Simulation summary

At the GGA-PBE level, the PtNiSi₂(110) surface in P4mm (slab thickness = 4.6 Å) shows a WF of 4.85 eV.
At the PET-MAD-S 1.6 (machine-learned potential) level, the alpha-Hf(112̄0) surface (slab thickness = 6.4 Å) shows an E_surf of 2.12 J/m^2.
At the HSE level, a Cr_{Co}[0] center in spinel CoCr₂O₄ (28-site supercell) shows a calculated largest Eg near the Fermi energy of 1.885 eV, a calculated occupied-unoccupied gap of 1.885 eV, a net magnetic moment of the simulation cell (spin only) of 36.99 Bohr magnetons and a largest single-site spin moment (m_max) of 3.595 Bohr magnetons. When undoped CoCr2O4 (Fd-3m) is measured, the band gap is 2.5 eV (single crystal, 10 K, optical conductivity onset from reflectivity).
According to PBEsol+D3(BJ), a (110)-cut slab of SiO₂ (around 12 angstroms thick, outermost oxygen swapped out for selenium) has a calculated band gap of 2.54 eV.
At the GGA-PBE level, the NiCdSb₄(001) surface in P2₁/c (slab thickness = 6.6 Å) shows an E_surf of 0.25 J/m^2.
At the PBE+U level, the 1T-Li₂MnO₂(0001) surface (slab thickness = 15.7 Å) shows a net magnetic moment μ of 1.00 μB/atom.
According to PBE+D3(BJ), a sheet of Bi2OS2 in P4/nmm (2 layers) has a nearest-neighbor distance averaged over all atoms of 2.503 Å, a z_max − z_min of the atomic positions of 24.85 Å and an average spacing between neighboring layers of 13.86 Å.
According to PET-MAD-S 1.6 (machine-learned potential), Hf₃Ge₂ in P4/mbm has a mean atomic volume of 18.7 Å^3/atom.
At the HSE level, a neutral Ce vacancy in Th2CeO6 in Immm (36-atom cell) shows a calculated largest Eg near the Fermi energy of 2.248 eV, a calculated occupied-unoccupied gap of 0.222 eV, a net magnetic moment of the simulation cell (spin only) of 4 Bohr magnetons and a largest single-site spin moment (m_max) of 0.411 Bohr magnetons.
According to GGA-PBEsol, the tetragonal rutile VO₂(100) surface (slab thickness = 4.5 Å) has an E_surf of 0.84 J/m^2.
According to GGA-PBE, a 2D form of SnGeSSe in Pmc2₁ (3L) (remark: doubtful) has an E_vac − E_VBM of 4.79 eV.
At the LAK level, a Sb_{Ta} center in TaMoSe₄ in P6̄m2 (1/4 substitution) (remark: doubtful: it includes the strain energy of another functional's geometry) shows an energy of substitution of 4.16 eV.
At the LDA level, a 2D form of MnBi₂Te₄ in R3̄m (2L) shows an electron affinity of 4.24 eV.
According to r²SCAN, a C_{N} center in delta′-Ti₂N in I4₁/amd (with 25% carbon) has a density of states N(E) averaged over approximately EF ± 0.4 eV of 0.462 states/eV per atom.
At the GLLB-SC level, a 2D form of 2H-WTe₂ in P6₃/mmc (2L) shows a reciprocal of the direction-averaged inverse hole effective mass of 0.381 m_0.
At the revPBE level, an Inᵢ[0] center in rock-salt InN (32-site supercell) (remark: doubtful) shows a density of states N(E) averaged over approximately EF ± 0.4 eV of 0.167 states/eV per atom.